Within r²SCAN, tetragonal AgScBa2O4 [P4/mmm] is found to have a theoretical bandgap of 2.31 eV.

Within vdW-DF3-opt1, monoclinic Y2PS [C2/m] is found to have a cell volume per atom of 21.5 Å^3/atom.

Within GGA-PBEsol, brownmillerite In2Ba2O5 (+2.4% strain along the [100] axis, no transverse cell relaxation) is found to have an energy relative to the unstrained structure of 4.398 meV atom⁻¹ and a uniaxial stress (+ tensile, − compressive) of 3.418 GPa.

orthorhombic ordered NbW0.5Mo4.5 [Immm] was studied in r²SCAN, where its volumetric mass density equals 10.66 g/cm3, its mean nearest-neighbour (NN) spacing equals 2.731 Å, its a equals 4.487 Å, its b equals 8.985 Å, its c-axis lattice parameter equals 9.525 Å and its average distance from Nb to its 8 nearest neighbors equals 2.763 Å.

Within GLLB-SC, BaS2 [Immm] (+3.6% biaxial strain in the (010) plane, other dimensions held) is found to have a theoretical bandgap of 2.40 eV. When BaS2 (C2/c) is measured, the band gap is 2.7 eV (film, 295 K, optical transmission).

orthorhombic TaZrO4F [P2221] was studied in HSE, where its theoretical bandgap equals 4.82 eV.

Within MACE-MPA-0 (machine-learned potential), tetragonal AgPtSc2 [P4/mmm] (remark: without LO-TO splitting) is found to have a maximum zone-center phonon frequency (no LO-TO splitting) of 207 cm-1.

hexagonal Al3ZnHf3Si2 [P-62m] was studied in PET-OMat-S (machine-learned potential) (remark: without LO-TO splitting), where its maximum zone-center phonon frequency (no LO-TO splitting) equals 387 cm-1.